Simulation summary

## Mg3PdIn, (001) film, about 9 Å thick (on the ordered crystal's own axes), with Tl for the outermost In
hybrid DFT (HSE06) results
remark: doubtful
work function: 3.93 eV

## hexagonal Ni-Au-In-Bi compound Ni6AuIn4Bi (space group P-6m2, no. 187), Cd-for-In substitution (site 2 of 3), 1 in 12
hybrid DFT (HSE06) results
density of states within about 0.4 eV of the Fermi energy: 0.361 states/eV per atom

## tetragonal CdHgTe2 (cadmium mercury telluride) (space group I-42d, no. 122), (110) facet, 6.9 Å film
r²SCAN+D3(BJ)-ATM results
surface energy σ: 0.31 J/m^2

## rhombohedral Co-Ag-Cu compound Co2Ag2Cu (space group R3m, no. 160), (11-20) facet, 5.3 Å film
DFT (PBEsol) results
density of states within about 0.2 eV of the Fermi energy: 0.984 states/eV per atom
highest spin moment of any atom: 1.895 Bohr magnetons

## trigonal Pt3S2Se8Sn2 (space group P3m1, no. 156), neutral Sn antisite on the Se site (site 1 of 8), 45-atom cell, from the pure elements
r²SCAN+D3(BJ) results
formation energy: 1.61 eV

## trigonal AsS2Sc3 (space group P-3m1, no. 164), (10-10) facet, 12.9 Å film
DFT (r2SCAN) results
surface energy σ: 1.28 J/m^2

## TaZn8 (space group I4/mmm)
DFT (r2SCAN) results
V/N: 14.4 Å³/atom

## AgAl (space group P21/m), neutral Ne interstitial, 32-atom cell, Ag-rich
r²SCAN+rVV10 results
remark: doubtful: it includes the strain energy of another functional's geometry
formation energy: 4.03 eV

## monoclinic V-W compound V9W (space group P21/m, no. 11)
WC results
density of states within about 0.4 eV of the Fermi energy: 1.500 states/eV per atom

## monoclinic Ta2ZnBr6 (tantalum zinc bromide) (space group C2/m, no. 12)
HSE06+D3(BJ) results
remark: doubtful: the average over energy may be far from the value at the Fermi level itself, and can even change the other way
density of states within about 0.4 eV of the Fermi energy: 0.260 states/eV per atom

## triclinic B2Na2Se7 (space group P-1, no. 2), Sr-for-Na substitution, 1 in 8
r²SCAN+D3(BJ)-ATM results
substitutional energy: -1.32 eV

## monoclinic Cl4IRb5 (space group C2/m, no. 12), (100) facet, 20.5 Å film
hybrid DFT (HSE06) results
theoretical VBM–CBM gap: 4.01 eV

## tetragonal CSi9 (space group I-4, no. 82), neutral vacancy on the Si sublattice (site 1 of 3), 30-atom cell
DFT (r2SCAN) results
mean outward relaxation of the nearest neighbours around the defect: -0.342 angstrom
max. displacement of host atoms: 0.414 angstrom

## tetragonal BaAu2SnSb (barium gold tin antimonide) (space group I-4m2, no. 119), (100) facet, 9.4 Å film
DFT (r2SCAN) results
average nearest-neighbour interatomic distance: 2.901 angstrom
distance between the top and bottom atomic planes of the slab: 7.185 angstrom
minimum atomic pair distance r_min: 2.737 angstrom

## monoclinic Nb-Pt compound NbPt3 (space group P21/m, no. 11)
rev-vdW-DF2 results
density of states within about 0.4 eV of the Fermi energy: 0.534 states/eV per atom

## monoclinic Au7AgSn2Sb2 (gold silver tin antimonide) (space group C2/m, no. 12), neutral vacancy on the Sb sublattice, 24-atom cell, from the pure elements
PET-OMAD-S (machine-learned potential) results
formation energy: 0.99 eV

## tetragonal Hf4Se (hafnium selenide) (space group I-42d, no. 122), (100) facet, 8.2 Å film
DFT (r2SCAN) results
average nearest-neighbour interatomic distance: 2.940 angstrom
distance between the top and bottom atomic planes of the slab: 6.131 angstrom
minimum atomic pair distance r_min: 2.915 angstrom

## hexagonal Ca3AuIn3Ge2 (calcium gold indium germanide) (space group P-62m, no. 189), (10-10) facet, 6.3 Å film
vdW-DF2 results
remark: doubtful: it includes the strain energy of another functional's geometry
surface energy σ: 0.55 J/m^2

## cubic perovskite O3SiSr, Rh-for-Sr substitution, 1 in 8
DFT (PBEsol) results
net spin magnetic moment per cell: 3 Bohr magnetons
highest spin moment of any atom: 2.277 Bohr magnetons

## triclinic Ga3InPSb3 (space group P1, no. 1), As-for-Sb substitution (next to 3 Ga and 1 In), 1 in 12
PET-MAD-S 1.6 (machine-learned potential) results
substitutional energy: -0.46 eV

## Hf3Zr3C2N4 (space group P3m1), neutral Zr vacancy (site 3 of 3), 36-atom cell
vdW-DF3-opt1 results
density of states within about 0.4 eV of the Fermi energy: 0.237 states/eV per atom

## orthorhombic AsCa2H (space group Cmcm, no. 63)
B3LYP+SOC results
theoretical largest spacing between adjacent energy levels near the Fermi level: 2.240 eV
theoretical ε(lowest unoccupied) − ε(highest occupied): 2.240 eV

## hexagonal InGaS3 (indium gallium sulfide) (space group P61, no. 169)
hybrid DFT (HSE06) results
remark: doubtful: it includes the strain energy of another functional's geometry
E_form: -0.75 eV atom⁻¹

## Rh2ZnSn4 (space group R-3m)
hybrid DFT (HSE06) results
density of states within about 0.4 eV of the Fermi energy: 0.340 states/eV per atom

## tetragonal FeAlGe (iron aluminum germanide) (space group I4mm, no. 107), neutral Ge antisite on the Fe site, 27-atom cell
DFT (PBEsol) results
density of states within about 0.4 eV of the Fermi energy: 0.409 states/eV per atom
spin polarization ratio near the Fermi energy: -6.66 %
net spin magnetic moment per cell: 9.432 Bohr magnetons
highest spin moment of any atom: 1.285 Bohr magnetons

## triclinic AgZnGaS3 (silver zinc gallium sulfide) (space group P1, no. 1)
DFT (PBEsol) results
remark: doubtful: it relaxed to a cell whose proportions differ from the given one's by over 8%
median of the energy distribution of optical transitions: 5.261 eV

## thortveitite (O7Sc2Si2) (space group C2/m, no. 12), Pd-for-Sc substitution, 1 in 8
vdW-DF-cx results
net spin magnetic moment per cell: 1 Bohr magnetons
highest spin moment of any atom: 0.585 Bohr magnetons

## trigonal Co-Cu-In compound CoCuIn3 (space group P3m1, no. 156), (11-20) facet, 4.4 Å film
hybrid DFT (HSE06) results
remark: doubtful: it includes the strain energy of another functional's geometry
surface energy σ: 0.96 J/m^2

## monoclinic CrCs4S3Se (space group Cm, no. 8)
PBEsol+DMFT results
largest long-lived d-shell local moment in the paramagnetic state: 2.108 Bohr magnetons
maximum equal-time d-shell moment: 2.557 Bohr magnetons

## rhombohedral Co-Ni compound CoNi (space group R-3m, no. 166)
DFT (r2SCAN) results
density of states within about 0.4 eV of the Fermi energy: 0.995 states/eV per atom
spin polarization ratio near the Fermi energy: -73.05 %
highest spin moment of any atom: 1.907 Bohr magnetons
experiment: CoNi (alloy, Fm-3m): ordered moment 1.8 μB (for Co, neutron diffuse scattering)

## rhombohedral Pt-Ag compound Pt4Ag (space group R-3m, no. 166), (0001) facet, 11.6 Å film
hybrid DFT (HSE06) results
work function: 5.97 eV

## tetragonal Hf4NbC5 (hafnium niobium carbide) (space group I4/m, no. 87), Mo-for-Nb substitution, 1 in 4
r²SCAN+SOC results
density of states within about 0.4 eV of the Fermi energy: 0.229 states/eV per atom